Crystal, Space group, Case, experimental value, Method, Mean atomic volume [Å³/atom]
Cu3BiS4, I-42m, -, -, PBEsol, 19.7
Hf2 S1, "P6₃/mmc, hexagonal", under uniaxial strain of +1.2% in the [112̄0] direction, -, optPBE-vdW, 19.8
Mg1 O4 Sc2, "R3m, rhombohedral", -, -, SCAN+rVV10, 11.8
Ca3 Cd1 F8, "Pm3̄m, cubic", -, -, WC, 13.3
Ag1 Al1 Mg2 Se4, "I4̄2m, tetragonal", +0.8% equibiaxial strain in (001), -, TPSS, 26.0
Mg1 S2 Se4 Sr5, "C2/m, monoclinic", -, -, PBEsol, 27.2
Ru1 Sn1, "Pm3̄m, cubic", -, -, r2SCAN, 16.6
Mg2 Se4 Ti1, "Fd3̄m, cubic", at p = 1.5 GPa, -, HSE12, 22.6
BaNiGe, P4/nmm, -, "BaNiGe (Pnma): volume = 25.03 Å³/atom (293 K, diffraction)", r2SCAN, 28.2
Hf1 N1 Y1 Zr2, "P4/mmm, tetragonal", -, -, mBEEF, 19.5
Al2 Ga1 N3, "I4/mmm, tetragonal", -0.8% equibiaxial strain in (001), -, PET-OMAD-S (machine-learned potential), 8.6
ScAlB4, Pmmm, -, -, PET-OMAD-S (machine-learned potential), 9.1